Sr3Mo2O9 in R-3c, no. 167, P = 1.5 GPa by LDA => volume 12.3 Å³ per atom
BiSbCl3I3 in P3 by PBE+D3(BJ) => calculated smallest direct gap 2.184 eV
alpha-GeTe in R3m, no. 160, P = 1.5 GPa by LDA => lowest optical phonon at the zone centre (negative if imaginary) 74.63 cm⁻¹
VPtSe4 in P-3m1, on the lattice of SnPtSe4 by PBE+D3(BJ) => mean distance to the nearest neighbour 2.564 Å, mean distance from the V site to its 6 nearest neighbours 2.586 Å
Ti2N2O in Cmc21, no. 36, uniaxially strained by -1% along [001] by PBE => volume 16.6 Å³ per atom
WMo3N4 in P-6m2, no. 187, +1.2% shear, axes [11-20] and [1-100] by PET-OMAD-S (machine-learned potential) => energy relative to the unstrained cell 0.726 meV/atom, shear stress 1.995 GPa
anatase-type ZrO2 in I41/amd, +1.5% uniaxial strain along [001] by GW (G0W0 from PBEsol) => calculated smallest direct gap 6.050 eV [measured: unstrained ZrO2 (monoclinic, P21/c): smallest direct gap = 5.3 eV (electron energy loss spectroscopy)]
GaAl2As3 in P3m1, no. 156 by GLLB-SC => calculated smallest direct gap 1.917 eV
NaAlSi in P4/nmm, no. 129 by WC => density of states within about 0.2 eV of the Fermi level 0.154 states/eV per atom
TiMoS4 in P-6m2 by r²SCAN+D3(BJ) => formation energy -1.22 eV per atom
InGaS2 in P63mc, no. 186, (0001) plane strained biaxially by +1.5% by PBE0@PBE => calculated smallest direct gap 2.214 eV
Ni4SiGe3 in Pm, no. 6 by PET-OMat-S (machine-learned potential) => volume 13.3 Å³ per atom
TaNb3N4 in C2, no. 5, C2-type order, 38% pairs of dissimilar atoms by PET-OMat-S (machine-learned potential) => formation energy -1.16 eV per atom
SbBr3 in R-3, no. 148 by PBE+D3(BJ) => volume 33.7 Å³ per atom [measured: SbBr3 (P212121): volume = 34.39 Å³/atom (diffraction)]
CSi7 in Amm2, no. 38 by PBE => density of states within about 0.2 eV of the Fermi level 0.084 states/eV per atom
AlN in P63/mmc, no. 194 by rev-vdW-DF2 => hole mass (harmonic mean over directions) 1.944 m_e